Crystal, Space group, Case, Functional, Remark, Result, measured
BiSeI, Pnma, using the BiSI cell parameters, DFT-LDA, -, mean electron mass 0.24 electron masses, -
NaLaRu2O6, Amm2, "(001) biaxial strain, ε = +3%", r2SCAN meta-GGA, -, net moment 0.26 μB per atom, -
y-Y2Si2O7, -, -1% axial strain in the [100] direction, GGA-PBEsol, doubtful, hole mass (harmonic mean over directions) 4.144 m_e, -
Sc2InGaO6, R3, "(0001) biaxial strain, ε = -2.25%", GGA-PBEsol, -, "mean in-plane stress, positive in tension -8.764 GPa", -
Sr, Im-3m, -, GGA-PBEsol, -, density of states within about 0.2 eV of the Fermi level 1.140 states/eV per atom; mean Fermi velocity 2.862 10⁵ m/s; shear modulus (Hill average) 7.05 GPa; Young's modulus (Hill average) 17.86 GPa; energy relative to the fcc structure 9.84 meV/atom; Poisson's ratio (Hill average) 0.266, "Sr (fcc, Fm-3m): shear modulus 6.08 GPa (298 K, annealed), Young's modulus 16 GPa, Poisson's ratio 0.28 (polycrystal)"
NbSi3C4, P-4m2, -, GGA-PBEsol, -, density of states within about 0.2 eV of the Fermi level 0.342 states/eV per atom; shear modulus (Hill average) 94.02 GPa; Young's modulus (Hill average) 245.4 GPa; elastic constant C11 416.4 GPa; elastic constant C12 52.29 GPa; elastic constant C13 152.8 GPa, -
hexagonal LaCl3, -, "(0001) biaxial strain, ε = -2.4%", GW (G0W0@PBE), -, calculated smallest direct gap 7.326 eV, "unstrained LaCl3 (P63/m): optical gap 6.53 eV (10 K, luminescence excitation spectrum)"
RuO2, P42/mnm, -, TPSS, -, density of states within about 0.2 eV of the Fermi level 0.522 states/eV per atom, -
KMgSb, P4/nmm, -, r²SCAN+D4, -, volume 31.6 Å³ per atom, volume 31.65 Å³/atom (diffraction)
Hf2NbN3, I4/mmm, "uniaxial ε_[001] = +2.4%, ε⊥ = 0", r2SCAN meta-GGA, -, mean distance to the nearest neighbour 2.209 Å; shortest distance from N to its first shell of neighbours 2.174 Å; longest distance from N to its first shell of neighbours 2.378 Å, -
VWSe4, -, "free-standing 2D crystal, isotropic in-plane strain of +1%", MACE-MPA-0 (machine-learned potential), -, "energy relative to the unstrained cell 2.119 meV/atom; mean in-plane stress, positive in tension 1.024 N/m", -
SrInGe, Pnma, +3% axial strain in the [100] direction, MACE-MPA-0 (machine-learned potential), -, "energy relative to the unstrained cell 3.634 meV/atom; uniaxial stress, positive in tension 1.357 GPa", -
C15 Au2Pb, -, "(110) biaxial strain, ε = +2.4%", GGA-PBEsol, -, lowest optical phonon at the zone centre (negative if imaginary) -27.23 cm⁻¹, -
CaHfNi2C2, P-4m2, -, AM05, -, volume 14.0 Å³ per atom, -
AuAgHg2, Pmm2, "(001) biaxial strain, ε = -1.5%", GGA-PBE, doubtful: it includes the strain energy of another functional's geometry, energy relative to the unstrained cell 9.326 meV/atom, -
MgZnSn4O10, Amm2, "(001) biaxial strain, ε = -2%", r2SCAN meta-GGA, -, mean electron mass 0.27 electron masses, -
fluorite-type PtIn2, -, -, WC, -, volume 21.4 Å³ per atom, volume 21.37 Å³/atom (diffraction)
antifluorite K2OsBr6, -, -1% axial strain in the [001] direction, RPBE, -, density of states within about 0.2 eV of the Fermi level 0.528 states/eV per atom; spin polarisation near the Fermi level -98.70 %; largest spin moment on one atom 1.312 μB, -
MgZnO2, P3m1, -, GW (G0W0@PBE), -, calculated band gap 3.41 eV, Mg0.5Zn0.5O (alloy): band gap 4.5 eV (film)
MnWO4, P2/c, "ε_biax = +4.5% in the (100) plane, all other strains zero", r²SCAN+rVV10, -, net moment 0.83 μB per atom, -
ScGe2SbS5, -, "free-standing 2D crystal, isotropic in-plane strain of +1%", HSE06 hybrid DFT, -, calculated smallest direct gap 1.184 eV, -
SnCu, P4/mmm, using the AlCu cell parameters, PET-OMAD-S (machine-learned potential), -, elastic constant C11 407.9 GPa; elastic constant C12 276.0 GPa; elastic constant C13 329.7 GPa; elastic constant C33 407.2 GPa; elastic constant C44 60.15 GPa, -
Mo4SSeTe6, P3m1, "(0001) biaxial strain, ε = +1.6%", r²SCAN+rVV10, -, lattice constant a 3.522 Å; lattice constant c 27.41 Å; density 7.110 g/cm³; mean distance to the nearest neighbour 2.656 Å; shortest distance from S to its first shell of neighbours 2.475 Å; longest distance from S to its first shell of neighbours 2.475 Å, -
Y2C2N4O, C2/c, "(001) biaxial strain, ε = +1%", GGA-PBE, -, volume 12.2 Å³ per atom, -